First-principles data

compound; space group; case; experiment; theory; remark; result
ordered BeSnP₀.₅As₁.₅; C2; -; -; PET-OMAD-S (machine-learned potential); -; formation energy -0.2 eV/atom
YAgSi (yttrium silver silicide); P6̄2m; -; -; OFR2; -; calculated band gap 0.0 eV
PbCO₂Cl; C2/m; ε_biax = -1% in the (010) plane; -; DFT (r2SCAN); without LO-TO splitting; highest zone-center phonon frequency 1650 cm-1
ordered Rb₀.₅K₀.₅LiSe; P4mm; ε_biax = -3% in the (110) plane; -; MS1; -; volume 25 Å³/atom
ordered Mg₀.₅Hg₀.₅S; R3̄m; -; -; DFT-PBEsol; -; "lowest optical phonon at the zone centre (negative if imaginary) 82.88 cm⁻¹; mean electronic relative permittivity 6.034; long-wavelength refractive index (mean over directions) 2.457; birefringence (extraordinary less ordinary index) 0.908"
perovskite KZnF₃; -; ε_biax = +3% in the (001) plane; -; GW (G0W0 from r²SCAN); -; calculated band gap 7.6 eV
B₄P₂BiSb; P4̄m2; -; -; rev-vdW-DF2; -; volume 15 Å³/atom
Ti₂TaGeSi₅; C2; -; -; PET-MAD-S 1.6 (machine-learned potential); without LO-TO splitting; highest zone-center phonon frequency 374 cm-1
AgMgAsS₄; I4̄; -; -; MACE-MPA-0 (machine-learned potential); -; "elastic constant C44 13.08 GPa; Poisson's ratio (Hill average) 0.274; longitudinal speed of sound in a polycrystal 3.465 km/s; transverse speed of sound in a polycrystal 1.933 km/s; elastic Debye temperature 223.8 K"
As₂Se₃; P3̄m1; -; -; HSE06+D3; -; lowest optical phonon at the zone centre (negative if imaginary) 26.68 cm⁻¹
InNbO4; P2/c; at 8 GPa; InNbO4 (P2/c) at ambient pressure: highest zone-centre phonon 817 cm⁻¹ (powder, Raman spectroscopy); CHGNet 0.3.0 (machine-learned potential); without LO-TO splitting; highest zone-center phonon frequency 744 cm-1
Hf-Ta-Nb compound HfTa₂Nb₂; C2/m; same cell size and shape as TiTa₂Nb₂; -; r²SCAN+SOC; -; density of states within about 0.2 eV of the Fermi level 1.331 states/eV per atom
HfSe (hafnium selenide); P6̄m2; -; -; PET-OMAD-S (machine-learned potential); without LO-TO splitting; highest zone-center phonon frequency 225 cm-1
KCN; Pnma; -; KCN (cubic, Fm-3m): refractive index 1.41 (at 589 nm); G0W0+BSE; -; "binding energy of the lowest direct exciton 4.213 eV; energy of the lowest bright exciton 5.357 eV; refractive index at 589 nm with excitons 1.304"
As₂SSe₂; R3̄m; ε_biax = -3% in the (0001) plane; -; DFT (LDA); without LO-TO splitting; highest zone-center phonon frequency 279 cm-1
Rb₂SrCd₂S₄ (rubidium strontium cadmium sulfide); C2/m; -; -; DFT-PBEsol; -; static dielectric constant 11
NaLiCuPS4; I-4; +0.8% biaxial strain in the (001) plane; -; DFT (r2SCAN); without LO-TO splitting; highest zone-center phonon frequency 522 cm-1
Li-Hf-Rh-Pb compound LiHfRhPb; F4̄3m; -; -; hybrid DFT (HSE06); -; calculated band gap 1.6 eV
Zn2SiGeSe6; R3; +0.75% uniaxial strain along [0001]; -; rVV10; without LO-TO splitting; highest zone-center phonon frequency 319 cm-1
Zn₂La₂CuAgP₄; Cm; -; -; MACE-MPA-0 (machine-learned potential); -; "shear modulus (Hill average) 34.17 GPa; Young's modulus (Hill average) 89.59 GPa; Poisson's ratio (Hill average) 0.311; longitudinal speed of sound in a polycrystal 4.648 km/s; transverse speed of sound in a polycrystal 2.435 km/s; elastic Debye temperature 297.4 K"
Ti₃S₄Se₂; Cm; -; -; r²SCAN+rVV10; -; formation energy -1.5 eV/atom
Ca₃GaN (calcium gallium nitride); Pm3̄m; -; -; DFT (r2SCAN); doubtful: two programs disagree under PBEsol; phonon-limited resistivity at 300 K 37 μΩ cm
Ti-Cu-Ga compound Ti₂Cu₃Ga; R3̄m; -; -; PET-OMat-S (machine-learned potential); -; "shear modulus (Hill average) 57.11 GPa; Young's modulus (Hill average) 147.6 GPa; elastic constant C11 201.1 GPa; elastic constant C12 79.02 GPa; elastic constant C13 78.52 GPa; elastic constant C33 192.9 GPa"
wolframite-type MgWO₄; -; ε_biax = +0.8% in the (001) plane; unstrained MgWO4 (wolframite, P2/c): band gap 4.06 eV (direct, optical absorption); mTASK; -; calculated smallest direct gap 4.492 eV
CuAgIn₂S₂Se₂; P1; -; -; evGW0@r²SCAN; -; calculated band gap 0.4 eV
Mg₄GeS₅; I4; -; -; DFT-PBEsol; -; formation energy -1.2 eV/atom
Ga₃NAs₂; P3m1; ε_biax = -1.2% in the (101̄0) plane; -; MS-PBEl; -; volume 19 Å³/atom
CaAgPtGe₂ (calcium silver platinum germanide); I4̄m2; -; -; DFT-PBEsol; -; bulk modulus 94 GPa
KAuO2; Cmcm; -; -; DFT (r2SCAN); -; longest distance from O to its first shell of neighbours 2.010 Å
MnTl12; Im-3; -; -; DFT (r2SCAN); -; lowest optical phonon at the zone centre (negative if imaginary) 20.99 cm⁻¹
BaCa2I6; R-3m; on the lattice of BaPb2I6; -; HISS; -; calculated band gap 4.4 eV
SrHfO3; Cmcm; -1.5% biaxial strain in the (001) plane; unstrained SrHfO3 (orthorhombic perovskite, Pnma): density 7.6 g/cm³; DFT (r2SCAN); -; "lattice constant a 3.158 Å; lattice constant b 10.65 Å; lattice constant c 7.841 Å; density 7.912 g/cm³; mean distance to the nearest neighbour 2.165 Å; shortest distance from Sr to its first shell of neighbours 2.463 Å"